DFT results

Q: What does r²SCAN give for CuAl$_{4}$As$_{3}$Te$_{2}$ (space group I-4m2)?
A: The volume is 24.6 Å³ per atom.

As measured, SiC (R3m) has a volume of 10.36 Å³/atom (diffraction).
Task: estimate the r2SCANh result for SiC (space group P6$_{2}$22).
Answer: volume 9.5 Å³ per atom

Q: What does r²SCAN give for Mn3Bi2Sb (space group P63/mmc)?
A: The volume is 23.5 Å³ per atom.

Task: estimate the GGA-PBEsol result for LiCa$_{2}$AlSi$_{2}$ (space group Ibam).
Answer: volume 20.7 Å³ per atom

Q: What does r2SCAN+rVV10 give for Cs2PtTe8Se8 (space group P-4b2)?
A: The volume is 34.0 Å³ per atom.

Task: estimate the r²SCAN result for Be2SiC2 (space group P42/nmc).
Answer: volume 8.2 Å³ per atom

Q: What does r²SCAN give for CaAg6Mg2Ge4O12 (space group C2/m)?
A: The volume is 12.6 Å³ per atom.

Task: estimate the r2SCAN+rVV10 result for Y$_{6}$Bi$_{5}$Te$_{7}$ (space group Pmm2).
Answer: volume 29.4 Å³ per atom